Calculated properties

Formula	Symmetry	Case	Method	Atomic volume [Å3/atom]	experiment
LaAg4In	F-43m	-	MACE-MPA-0 (machine-learned potential)	22	-
C1 Ge1 Ta1 Zr1	P-6m2, hexagonal	-	optB88-vdW	15	-
Cr2 N1 Ta1	Cmmm, orthorhombic	-	AM05	11	-
Mg5 S3 Se3 Zn1	R3, rhombohedral	-	PET-OMat-S+D3(BJ) (machine-learned potential)	23	-
Al2 Si1 Ti1	I-4m2, tetragonal	-	r2SCAN	15	-
Pt5 Sc1 Si1	P4/mmm, tetragonal	-	r2SCAN	16	-
NaCuGaBO4	I-4	-	r2SCAN	10	-
2H-AgAlO2	-	biaxially strained by -0.75% in the (11-20) plane	r2SCAN	11	unstrained AgAlO2 (P63/mmc): volume = 11.09 Å³/atom (diffraction)
Ge2SiN4	Imma	-0.75% biaxial strain in the (001) plane	PET-OMAD-S (machine-learned potential)	9	-
full-Heusler TaRu2Al	-	-	SCAN	14	-
Ag2 Cl6 Cs1 Y1	R-3, rhombohedral	-	SevenNet-l3i5 (machine-learned potential)	35	-
MgY3GaSi	I4/mmm	-	PBEsol	23	-